When rock-salt hafnium(III) nitride (Fm-3m, #225) is calculated with DFT-PBEsol, the density of states within about 0.2 eV of the Fermi level is 0.300 states/eV per atom, the mean Fermi velocity is 11.03 10⁵ m/s, the Drude plasma energy (mean over directions) is 9.334 eV and the resistivity times mean free path, ρλ (mean over directions) is 6.454 10⁻¹⁶ Ω m². In the lab, HfN (Fm-3m) shows a plasma energy of 8.09 eV (film, 295 K, Drude-Lorentz fit to published optical spectra).
We ran LAK on Hf2CP (P63/mmc) and found that its density of states within about 0.2 eV of the Fermi level is 0.344 states/eV per atom.
We ran optB86b-vdW on Ru2GeAl (P4/mmm, #123) (lattice fixed to that of Ru2GeSn) and found that its density of states within about 0.2 eV of the Fermi level is 0.655 states/eV per atom and its mean Fermi velocity is 4.035 10⁵ m/s.
We ran TM on CrNi4 (I4/m, #87) and found that its density of states within about 0.2 eV of the Fermi level is 1.260 states/eV per atom.
When cupric selenide (Pmmn, #59) (lattice fixed to that of CuTe) is calculated with HSE06+D3(BJ), the density of states within about 0.2 eV of the Fermi level is 0.427 states/eV per atom.
When TiCu2Pt (P4mm, #99) is calculated with DFT (LDA), the density of states within about 0.2 eV of the Fermi level is 0.799 states/eV per atom and the mean Fermi velocity is 3.178 10⁵ m/s.
When BaZnSn (P6_3/mmc, #194) is calculated with r²SCAN+SOC, the density of states within about 0.2 eV of the Fermi level is 0.196 states/eV per atom.
When Cs2IrClBr5 (I4mm, #107) is calculated with DFT-r2SCAN, the density of states within about 0.2 eV of the Fermi level is 0.673 states/eV per atom, the spin polarisation near the Fermi level is -92.24 % and the largest spin moment on one atom is 0.565 μB.